Simulation summary

Task: estimate the PBE+D3(BJ) result for TiPI in P3m1 (remark: without LO-TO splitting).
Answer: highest optical phonon frequency at Γ 357 cm^-1

Q: What does rSCAN give for Mo2 Ta1 W3 in Cm, monoclinic (-3% uniaxial strain along [010])?
A: The near-Fermi-level density of states (DOS, window half-width ≈ 0.2 eV) is 0.403 states/eV per atom.

Task: estimate the r2SCAN result for C1 Si1 in P-6m2, hexagonal.
Answer: near-Fermi-level density of states (DOS, window half-width ≈ 0.2 eV) 0.259 states/eV per atom, average Fermi velocity 11.47 10⁵ m/s and ΔE relative to Cm 1174 meV per atom

Task: estimate the PBE result for Zr2GeSiO8 in I-4 (+3% biaxial strain in the (110) plane).
Answer: calculated minimum direct band gap 3.904 eV

Task: estimate the optB88-vdW result for ordered W0.375Mo0.625N in P3m1, trigonal (remark: doubtful: the average over energy may be far from the value at the Fermi level itself, and can even change the other way).
Answer: near-Fermi-level density of states (DOS, window half-width ≈ 0.4 eV) 0.399 states/eV per atom

Task: estimate the PBEsol result for TiSiC2 in P3m1.
Answer: average electron effective mass 0.87 m₀

When unstrained BN (hexagonal, P63/mmc) is measured, the band gap is 5.97 eV (single crystal).
Q: What does GW (G₀W₀@PBE) give for wurtzite BN (+1% uniaxial strain along [11-20])?
A: The calculated E_gap is 6.79 eV.

Task: estimate the LDA result for Ge2As2O5 in P-3m1 (remark: doubtful).
Answer: near-Fermi-level density of states (DOS, window half-width ≈ 0.2 eV) 0.060 states/eV per atom

Q: What does PET-OMat-S (machine-learned potential) give for beta-PtO2?
A: The V/N is 11.0 Å^3/atom.

Measurements on Al (Fm-3m) find a volume of 16.41 Å³/atom (diffraction).
Q: What does r2SCAN give for Al in Fm-3m?
A: The V/N is 15.9 Å^3/atom.

Q: What does LDA give for a 2D slab of Re1 S4 W1 (remark: doubtful: it includes the strain energy of another functional's geometry)?
A: The heat of formation is -0.69 eV per atom.

Measurements on La2Ti2O7 (P21) find a density of 5.6 g/cm³.
Task: estimate the PBEsol result for orthorhombic La2Ti2O7 in Cmc2_1, orthorhombic.
Answer: unit-cell edge length a 3.895 Å, lattice constant b 25.43 Å, unit-cell parameter c 5.524 Å, mass per unit volume 5.894 g/cc and average nearest-neighbor distance 1.973 Å

Q: What does PBEsol give for Al3 Ga1 In2 N6 in Cm, monoclinic (+1.5% biaxial strain in the (001) plane, other dimensions held)?
A: The average electron effective mass is 0.19 m₀.

Q: What does PBE+D3(BJ) give for As1 Li1 O2 in P4mm, tetragonal (on the lattice of LiSbO2) (remark: without LO-TO splitting)?
A: The highest optical phonon frequency at Γ is 535 cm^-1.

Task: estimate the PW91 result for a 2D slab of ordered GeS0.5Se0.5.
Answer: calculated minimum direct band gap 1.117 eV

Task: estimate the PET-OMat-S (machine-learned potential) result for B1 Ga1 In2 Sb4 in Pm, monoclinic.
Answer: bulk elastic modulus 45 GPa

Task: estimate the GFN1-xTB (tight binding) result for Co1 Ni2 Si6 in I4/mmm, tetragonal (+1% biaxial strain in the (110) plane) (remark: doubtful: it relaxed to a cell whose proportions differ from the given one's by over 8%).
Answer: E_strain 0.873 meV per atom and mean biaxial stress (tension positive) 1.023 GPa

Q: What does GFN1-xTB (tight binding) give for ordered Ge0.75Si0.25 in C2/m, monoclinic?
A: The lowest optical-branch frequency at the BZ center (negative for an imaginary mode) is 51.00 cm^-1.

When LiGaTe2 (I-42d) is measured, a = 6.338, c = 11.701 Å (chalcopyrite, 300 K, powder XRD).
Q: What does PBE give for chalcopyrite LiGaTe2?
A: The unit-cell edge length a is 6.408 Å, the unit-cell parameter c is 11.99 Å, the mass per unit volume is 4.476 g/cc and the average nearest-neighbor distance is 2.689 Å.

Task: estimate the PBE+D3(BJ) result for Cd2SeS in P-4m2.
Answer: average electron effective mass 0.09 m₀

Q: What does PBEsol give for Cd1 Pb1 Se2 in P3m1, trigonal?
A: The heat of formation is -0.40 eV per atom.

Q: What does MACE-MPA-0 (machine-learned potential) give for N6 Nb3 Ta1 V2 in P3m1, trigonal (+1.5% biaxial strain in the (0001) plane)?
A: The V/N is 10.5 Å^3/atom.

Task: estimate the rev-vdW-DF2 result for MoReS2Te2 in P-6m2.
Answer: near-Fermi-level density of states (DOS, window half-width ≈ 0.2 eV) 0.337 states/eV per atom

Experiment gives PbTiO3 (P4mm) a Debye temperature of 337 K (polycrystal, calorimetric, specific heat).
Task: estimate the MACE-MPA-0 (machine-learned potential) result for cubic PbTiO3 in Pm-3m (started as Pm-3m).
Answer: elastic-constant Debye temperature TD 476.1 K